{"formula": "B₄As₃P", "sg": "Pmn2₁", "xc": "Boltzmann equation in the hybrid HSE06", "coherence fraction κC/κL at 300 K (HSE06, BTE) [%]": 0.00, "HSE06 Boltzmann-transport lattice thermal conductivity anisotropy (highest/lowest direction) at 300 K": 1.13, "κL along the lowest-κ direction at 300 K (HSE06, BTE) [W/(m·K)]": 272.31, "HSE06 mean relative line width of the phonon modes at 300 K from the Peierls-Boltzmann equation [%]": 0.10, "Tr(κph)/3 at 300 K at the HSE06 level [W/(m·K)]": 288.2}
{"formula": "Pt2GeP2S", "sg": "Pm", "xc": "Boltzmann equation in the hybrid HSE06", "coherence fraction κC/κL at 300 K (HSE06, BTE) [%]": 0.04, "HSE06 Boltzmann-transport lattice thermal conductivity anisotropy (highest/lowest direction) at 300 K": 1.48, "κL along the lowest-κ direction at 300 K (HSE06, BTE) [W/(m·K)]": 47.66, "HSE06 mean relative line width of the phonon modes at 300 K from the Peierls-Boltzmann equation [%]": 0.21, "Tr(κph)/3 at 300 K at the HSE06 level [W/(m·K)]": 57.0}
{"formula": "MgHgS₂", "sg": "P4̄m2", "xc": "Boltzmann equation in the hybrid HSE06", "coherence fraction κC/κL at 300 K (HSE06, BTE) [%]": 2.72, "HSE06 Boltzmann-transport lattice thermal conductivity anisotropy (highest/lowest direction) at 300 K": 1.83, "κL along the lowest-κ direction at 300 K (HSE06, BTE) [W/(m·K)]": 2.26, "HSE06 mean relative line width of the phonon modes at 300 K from the Peierls-Boltzmann equation [%]": 3.15, "average κL at 300 K (HSE06, BTE) [W/(m·K)]": 3.52, "directionally averaged HSE06 κL at 300 K with 50 nm grains [W/(m·K)]": 2.2}
{"formula": "Cs3KHf2O6", "sg": "P21/m", "xc": "Boltzmann equation in the hybrid HSE06", "coherence fraction κC/κL at 300 K (HSE06, BTE) [%]": 35.00, "HSE06 Boltzmann-transport lattice thermal conductivity anisotropy (highest/lowest direction) at 300 K": 3.46, "κL along the lowest-κ direction at 300 K (HSE06, BTE) [W/(m·K)]": 0.42, "HSE06 mean relative line width of the phonon modes at 300 K from the Peierls-Boltzmann equation [%]": 7.20, "Tr(κph)/3 at 300 K at the HSE06 level [W/(m·K)]": 0.79}
{"formula": "Cs₂TiSnW₂O₈(AsO₄)₂", "sg": "P1", "xc": "Boltzmann equation in the hybrid HSE06", "coherence fraction κC/κL at 300 K (HSE06, BTE) [%]": 55.00, "HSE06 Boltzmann-transport lattice thermal conductivity anisotropy (highest/lowest direction) at 300 K": 2.87, "κL along the lowest-κ direction at 300 K (HSE06, BTE) [W/(m·K)]": 0.30, "HSE06 mean relative line width of the phonon modes at 300 K from the Peierls-Boltzmann equation [%]": 7.10, "Tr(κph)/3 at 300 K at the HSE06 level [W/(m·K)]": 0.60}
{"formula": "InGa₃As₄", "sg": "Pmn2₁", "xc": "Boltzmann equation in the hybrid HSE06", "coherence fraction κC/κL at 300 K (HSE06, BTE) [%]": 0.72, "HSE06 Boltzmann-transport lattice thermal conductivity anisotropy (highest/lowest direction) at 300 K": 1.05, "κL along the lowest-κ direction at 300 K (HSE06, BTE) [W/(m·K)]": 19.22, "HSE06 mean relative line width of the phonon modes at 300 K from the Peierls-Boltzmann equation [%]": 0.61, "Tr(κph)/3 at 300 K at the HSE06 level [W/(m·K)]": 19.8}
{"formula": "PtSnO₄", "sg": "P4̄2₁m", "xc": "Boltzmann equation in the hybrid HSE06", "coherence fraction κC/κL at 300 K (HSE06, BTE) [%]": 0.65, "HSE06 Boltzmann-transport lattice thermal conductivity anisotropy (highest/lowest direction) at 300 K": 1.42, "κL along the lowest-κ direction at 300 K (HSE06, BTE) [W/(m·K)]": 30.55, "HSE06 mean relative line width of the phonon modes at 300 K from the Peierls-Boltzmann equation [%]": 0.51, "Tr(κph)/3 at 300 K at the HSE06 level [W/(m·K)]": 34.9}
{"formula": "La2ZnO4", "sg": "Pnma", "xc": "Boltzmann equation in the hybrid HSE06", "coherence fraction κC/κL at 300 K (HSE06, BTE) [%]": 11.52, "HSE06 Boltzmann-transport lattice thermal conductivity anisotropy (highest/lowest direction) at 300 K": 1.67, "smallest eigenvalue of the HSE06 κl tensor at 300 K [W/(m·K)]": 2.60, "HSE06 mean relative line width of the phonon modes at 300 K from the Peierls-Boltzmann equation [%]": 3.77, "average κL at 300 K (HSE06, BTE) [W/(m·K)]": 3.51}
{"formula": "Al₄SiO₈", "sg": "C2/m", "xc": "Boltzmann equation in the hybrid HSE06", "coherence fraction κC/κL at 300 K (HSE06, BTE) [%]": 1.94, "HSE06 Boltzmann-transport lattice thermal conductivity anisotropy (highest/lowest direction) at 300 K": 2.48, "κL along the lowest-κ direction at 300 K (HSE06, BTE) [W/(m·K)]": 17.24, "HSE06 mean relative line width of the phonon modes at 300 K from the Peierls-Boltzmann equation [%]": 1.00, "Tr(κph)/3 at 300 K at the HSE06 level [W/(m·K)]": 28.22}
{"formula": "gallium monoarsenide (GaAs)", "experiment": "thermal conductivity 46 W/(m K) (typical value)", "xc": "Boltzmann equation in the hybrid HSE06", "coherence fraction κC/κL at 300 K (HSE06, BTE) [%]": 0.28, "HSE06 Boltzmann-transport lattice thermal conductivity anisotropy (highest/lowest direction) at 300 K": 1.00, "κL along the lowest-κ direction at 300 K (HSE06, BTE) [W/(m·K)]": 45.09, "HSE06 mean relative line width of the phonon modes at 300 K from the Peierls-Boltzmann equation [%]": 0.48, "average κL at 300 K (HSE06, BTE) [W/(m·K)]": 45.09, "directionally averaged HSE06 κL at 300 K with 20 nm grains [W/(m·K)]": 7.2}
{"formula": "ZnAlON", "sg": "Pca2₁", "xc": "Boltzmann equation in the hybrid HSE06", "coherence fraction κC/κL at 300 K (HSE06, BTE) [%]": 0.79, "HSE06 Boltzmann-transport lattice thermal conductivity anisotropy (highest/lowest direction) at 300 K": 1.31, "κL along the lowest-κ direction at 300 K (HSE06, BTE) [W/(m·K)]": 24.59, "HSE06 mean relative line width of the phonon modes at 300 K from the Peierls-Boltzmann equation [%]": 0.82, "average κL at 300 K (HSE06, BTE) [W/(m·K)]": 28.57, "directionally averaged HSE06 κL at 300 K with 20 nm grains [W/(m·K)]": 5.2}
{"formula": "brownmillerite Sr₂In₂O₅", "xc": "Boltzmann equation in the hybrid HSE06", "coherence fraction κC/κL at 300 K (HSE06, BTE) [%]": 21.03, "HSE06 Boltzmann-transport lattice thermal conductivity anisotropy (highest/lowest direction) at 300 K": 1.13, "κL along the lowest-κ direction at 300 K (HSE06, BTE) [W/(m·K)]": 2.16, "HSE06 mean relative line width of the phonon modes at 300 K from the Peierls-Boltzmann equation [%]": 4.37, "Tr(κph)/3 at 300 K at the HSE06 level [W/(m·K)]": 2.3}
{"formula": "HfSnO₄", "sg": "Pmmm", "xc": "Boltzmann equation in the hybrid HSE06", "coherence fraction κC/κL at 300 K (HSE06, BTE) [%]": 1.29, "HSE06 Boltzmann-transport lattice thermal conductivity anisotropy (highest/lowest direction) at 300 K": 1.85, "smallest eigenvalue of the HSE06 κl tensor at 300 K [W/(m·K)]": 21.2, "HSE06 mean relative line width of the phonon modes at 300 K from the Peierls-Boltzmann equation [%]": 1.06, "average κL at 300 K (HSE06, BTE) [W/(m·K)]": 28.18}
{"formula": "SrCa(O₂)₂", "sg": "C2", "xc": "Boltzmann equation in the hybrid HSE06", "coherence fraction κC/κL at 300 K (HSE06, BTE) [%]": 4.21, "HSE06 Boltzmann-transport lattice thermal conductivity anisotropy (highest/lowest direction) at 300 K": 1.25, "κL along the lowest-κ direction at 300 K (HSE06, BTE) [W/(m·K)]": 4.64, "HSE06 mean relative line width of the phonon modes at 300 K from the Peierls-Boltzmann equation [%]": 2.24, "Tr(κph)/3 at 300 K at the HSE06 level [W/(m·K)]": 5.3}
{"formula": "cotunnite HfO2", "sg": "Pnma", "experiment": "HfO2 (phase not stated): thermal conductivity 1.14 W/(m K) (298 to 698 K)", "xc": "Boltzmann equation in the hybrid HSE06", "coherence fraction κC/κL at 300 K (HSE06, BTE) [%]": 6.77, "HSE06 Boltzmann-transport lattice thermal conductivity anisotropy (highest/lowest direction) at 300 K": 1.43, "smallest eigenvalue of the HSE06 κl tensor at 300 K [W/(m·K)]": 5.70, "HSE06 mean relative line width of the phonon modes at 300 K from the Peierls-Boltzmann equation [%]": 2.32, "average κL at 300 K (HSE06, BTE) [W/(m·K)]": 7.09}
{"formula": "SrCuF₄", "sg": "I4/mcm", "xc": "Boltzmann equation in the hybrid HSE06", "coherence fraction κC/κL at 300 K (HSE06, BTE) [%]": 9.58, "HSE06 average phonon linewidth-to-frequency ratio at 300 K [%]": 3.7}
{"formula": "ZnAl₂SnN₄", "sg": "I4̄", "xc": "Boltzmann equation in the hybrid HSE06", "coherence fraction κC/κL at 300 K (HSE06, BTE) [%]": 0.15, "HSE06 Boltzmann-transport lattice thermal conductivity anisotropy (highest/lowest direction) at 300 K": 1.02, "κL along the lowest-κ direction at 300 K (HSE06, BTE) [W/(m·K)]": 54.82, "HSE06 mean relative line width of the phonon modes at 300 K from the Peierls-Boltzmann equation [%]": 0.47, "average κL at 300 K (HSE06, BTE) [W/(m·K)]": 55.45, "directionally averaged HSE06 κL at 300 K with 20 nm grains [W/(m·K)]": 5.9}
{"formula": "ErHSe", "sg": "P6̄m2", "xc": "Boltzmann equation in the hybrid HSE06", "coherence fraction κC/κL at 300 K (HSE06, BTE) [%]": 0.09, "HSE06 Boltzmann-transport lattice thermal conductivity anisotropy (highest/lowest direction) at 300 K": 1.21, "κL along the lowest-κ direction at 300 K (HSE06, BTE) [W/(m·K)]": 18.01, "HSE06 mean relative line width of the phonon modes at 300 K from the Peierls-Boltzmann equation [%]": 0.32, "average κL at 300 K (HSE06, BTE) [W/(m·K)]": 20.48, "directionally averaged HSE06 κL at 300 K with 20 nm grains [W/(m·K)]": 5.4}
{"formula": "Ga₂GeO₅", "sg": "P2/m", "xc": "Boltzmann equation in the hybrid HSE06", "coherence fraction κC/κL at 300 K (HSE06, BTE) [%]": 4.66, "lattice thermal conductivity anisotropy κ_max/κ_min at 300 K (HSE06)": 3.1, "smallest eigenvalue of the HSE06 κl tensor at 300 K [W/(m·K)]": 7.16, "HSE06 average phonon linewidth-to-frequency ratio at 300 K [%]": 1.3, "average κL at 300 K (HSE06, BTE) [W/(m·K)]": 12.85}
{"formula": "half-Heusler ScNiSb", "sg": "F4̄3m", "experiment": "thermal conductivity 8.1 W/(m K) (295 K, measured total)", "xc": "Boltzmann equation in the hybrid HSE06", "coherence fraction κC/κL at 300 K (HSE06, BTE) [%]": 0.34, "HSE06 Boltzmann-transport lattice thermal conductivity anisotropy (highest/lowest direction) at 300 K": 1.00, "κL along the lowest-κ direction at 300 K (HSE06, BTE) [W/(m·K)]": 14.43, "HSE06 mean relative line width of the phonon modes at 300 K from the Peierls-Boltzmann equation [%]": 0.46, "Tr(κph)/3 at 300 K at the HSE06 level [W/(m·K)]": 14.43}
{"formula": "magnesium fluosilicate (MgSiF₆)", "sg": "R3̄", "xc": "Boltzmann equation in the hybrid HSE06", "coherence fraction κC/κL at 300 K (HSE06, BTE) [%]": 5.35, "HSE06 Boltzmann-transport lattice thermal conductivity anisotropy (highest/lowest direction) at 300 K": 1.16, "κL along the lowest-κ direction at 300 K (HSE06, BTE) [W/(m·K)]": 4.53, "HSE06 mean relative line width of the phonon modes at 300 K from the Peierls-Boltzmann equation [%]": 1.80, "Tr(κph)/3 at 300 K at the HSE06 level [W/(m·K)]": 4.77}
{"formula": "BeAl4S7", "sg": "C2/m", "xc": "Boltzmann equation in the hybrid HSE06", "coherence fraction κC/κL at 300 K (HSE06, BTE) [%]": 18.94, "HSE06 Boltzmann-transport lattice thermal conductivity anisotropy (highest/lowest direction) at 300 K": 2.11, "κL along the lowest-κ direction at 300 K (HSE06, BTE) [W/(m·K)]": 2.23, "HSE06 mean relative line width of the phonon modes at 300 K from the Peierls-Boltzmann equation [%]": 3.49, "Tr(κph)/3 at 300 K at the HSE06 level [W/(m·K)]": 3.3}
{"formula": "GeSi₂N₄", "sg": "R3̄", "xc": "Boltzmann equation in the hybrid HSE06", "coherence fraction κC/κL at 300 K (HSE06, BTE) [%]": 1.00, "HSE06 Boltzmann-transport lattice thermal conductivity anisotropy (highest/lowest direction) at 300 K": 1.79, "smallest eigenvalue of the HSE06 κl tensor at 300 K [W/(m·K)]": 58.4, "HSE06 mean relative line width of the phonon modes at 300 K from the Peierls-Boltzmann equation [%]": 0.20, "average κL at 300 K (HSE06, BTE) [W/(m·K)]": 73.71}